formula	space group	case	functional	V/N [Å³/atom]	expt.
MgHgZnSe3	Pmm2	-	PET-OMat-S (machine-learned potential)	27	-
Al2GaN3	No. 71	2 GPa	DFT (PBEsol)	9	-
Ca2K2PAs	No. 99	-	DFT-LDA	30	-
PtRu2Nb	No. 123	-	DFT (r2SCAN)	15	-
Pb2ZnZr	No. 123	1.5 GPa	SevenNet-0 (machine-learned potential)	23	-
Fr4ZnAs2	R-3m	-	rVV10	47	-
InAgCdCa	No. 216	-	DFT (PBEsol)	22	-
L12 PtCo3	-	-	MACE-MPA-0 (machine-learned potential)	12	-
delafossite AgAlO2	R-3m	+0.5% biaxial strain in the (0001) plane	DFT-LDA	11	unstrained AgAlO2 (P63/mmc): volume 11.09 Å³/atom (diffraction)
MgHgO2	Pmmn	-	MACE-MPA-0 (machine-learned potential)	13	-
SnNi4Y	No. 65	-	hybrid DFT (HSE06)	15	-
LaAuAl6	P4/mmm	-	DFT-LDA	19	-
SrY2F8	C2/m	-1.5% uniaxial strain along [001]	PET-MAD-S 1.6 (machine-learned potential)	13	-
LiAgK2TeSe	No. 24	-	hybrid DFT (HSE06)	28	-
KBiO2	C2/c	-	DFT (PBEsol)	19	volume 18.92 Å³/atom (diffraction)
Al3Ga2N5	No. 139	-	LAK	9	-
CsBrF2	No. 194	-	PET-MAD-S 1.6 (machine-learned potential)	31	-
NiAs-type SnPt	-	-1.5% biaxial strain parallel to (0001)	HISS	20	unstrained SnPt (P63/mmc): volume 19.81 Å³/atom (diffraction)
GaInZr4	No. 12	-	PET-OMat-S (machine-learned potential)	22	-
C49 TiSi2	Cmcm	-	PET-OMAD-S (machine-learned potential)	14	TiSi2 (Fddd): volume 14.14 Å³/atom (diffraction)
Rh3W	No. 194	-	DFT-LDA	14	volume 14.00 Å³/atom (diffraction)
CuIrBa2	No. 160	-1.5% biaxial strain parallel to (0001)	DFT (PBEsol)	33	-
GaAgHf2	No. 225	-	DFT (PBEsol)	18	-
Zr3Ti	No. 221	-	EAM (force field)	22	-